DFT results

| Crystal | Symmetry | Theory | V/N [Å³ per atom] | experiment |
|---|---|---|---|---|
| YNi4Al | Cmmm | HSE06 | 14 | - |
| Zr₃Al | Pmm2 | PET-OMat-S (machine-learned potential) | 21 | Zr3Al (Pm-3m): volume 21.18 Å³/atom (diffraction) |
| MgHg2ZnTe4 | P3m1 | PET-OMat-S+D3(BJ) (machine-learned potential) | 33 | - |
| ordered Si₁.₅Ge₁.₅N₄ | R-3m | r²SCAN | 9 | - |
| Mg₃SSeTe | Imm2 | PET-OMat-S (machine-learned potential) | 28 | - |
| ZnCoZr | Imma | PET-OMat-S (machine-learned potential) | 15 | - |
| CuLa₃GeSe₇ | P6₃ | HISS+SOC | 26 | volume 25.46 Å³/atom (diffraction) |
| ordered Mg₀.₂₅Cd₀.₅Hg₀.₂₅Se | Pmm2 | r²SCAN | 28 | - |